With DFT-LDA, we obtain for Ge4SnS3Se2 in I4/mmm, no. 139 (under 1 GPa pressure) a cell volume per atom of 20.3 Å^3/atom. Calculations on VSi2 in I4/mmm with r²SCAN+D3(BJ) yield a cell volume per atom of 12.3 Å^3/atom. In the lab, VSi2 (P6422) shows a volume of 12.82 Å³/atom (diffraction). With GGA-PBEsol, we obtain for ZnScBi in P4/nmm, no. 129 a cell volume per atom of 22.7 Å^3/atom. Calculations on Al9In3N2 in P-3m1, no. 164 with HISS yield a cell volume per atom of 17.3 Å^3/atom. Calculations on TaPt2Al2Ge in I4/mmm, no. 139 with HISS+SOC yield a cell volume per atom of 15.0 Å^3/atom. Calculations on β-NaFeO2-type ZnGeN2 with WC yield a cell volume per atom of 11.5 Å^3/atom. When it is measured, the volume is 11.40 Å³/atom (diffraction). Calculations on Sc4N2Te3 in Pnma, no. 62 (-3% uniaxial deformation along [100]) with PET-MAD-S 1.6 (machine-learned potential) yield a cell volume per atom of 22.4 Å^3/atom. Calculations on MnB4 in Immm, no. 71 (up-up-down spin configuration) with r²SCAN+rVV10 yield a cell volume per atom of 7.3 Å^3/atom. As measured, MnB4 (C2/m) has a volume of 7.33 Å³/atom (diffraction). With PET-OMat-S+D3(BJ) (machine-learned potential), we obtain for InSeBr in P3m1, no. 156 a cell volume per atom of 28.0 Å^3/atom. With GGA-PBEsol, we obtain for Sc3Ga2Al3N8 in Cmm2, no. 35 a cell volume per atom of 12.1 Å^3/atom. Calculations on Cu9In2Ge in P4/mmm, no. 123 with HSE06 hybrid DFT yield a cell volume per atom of 13.8 Å^3/atom. With r²SCAN+rVV10, we obtain for Ta2Ga2O2BrCl7 in P1 a cell volume per atom of 23.2 Å^3/atom. Calculations on Cd2Hg3ZnS6 in P3m1 with B1WC yield a cell volume per atom of 24.0 Å^3/atom. Calculations on B3N2P in Fmm2, no. 42 (under 3 GPa pressure) with r²SCAN+D3(BJ) yield a cell volume per atom of 10.7 Å^3/atom. With GGA-PBEsol, we obtain for CoFe7B4 in Amm2, no. 38 a cell volume per atom of 8.6 Å^3/atom. With r²SCAN+D3(BJ), we obtain for SbS in P-3m1, no. 164 (-0.5% biaxial strain parallel to (0001)) a cell volume per atom of 25.6 Å^3/atom. With PET-OMat-S (machine-learned potential), we obtain for YGe2 in I41/amd, no. 141 a cell volume per atom of 22.0 Å^3/atom. With MACE-MPA-0 (machine-learned potential), we obtain for SrLaZnNbO6 in P1, no. 1 a cell volume per atom of 13.3 Å^3/atom. Calculations on ScCuF6 in R-3m with r2SCAN meta-GGA yield a cell volume per atom of 10.2 Å^3/atom. Calculations on Cu2ZnSnSTe3 in Cm, no. 8 with GGA-PBEsol yield a cell volume per atom of 25.6 Å^3/atom. With GGA-PBEsol, we obtain for LaYO3 in R-3, no. 148 (under 9 GPa pressure) a cell volume per atom of 14.6 Å^3/atom. With r2SCAN meta-GGA, we obtain for Nb3Ru in Cmcm, no. 63 a cell volume per atom of 16.7 Å^3/atom. Calculations on In2B2PAsSb2 in Amm2 with r2SCAN meta-GGA yield a cell volume per atom of 22.5 Å^3/atom. With CHGNet 0.3.0 (machine-learned potential), we obtain for BaHfNb2O8 in P-3m1, no. 164 a cell volume per atom of 18.7 Å^3/atom.